When CdSe (P63mc) is measured, the volume is 28.05 Å³/atom (diffraction). Calculations on cadmium selenide (CdSe) (space group P6_3/mmc) (NiAs-type starting geometry) with HSE06+D3(BJ) yield an atomic volume of 22.2 A^3/atom.
Calculations on In6Al2P3As5 (space group R3m) with DFT-PBEsol yield an atomic volume of 25.8 A^3/atom.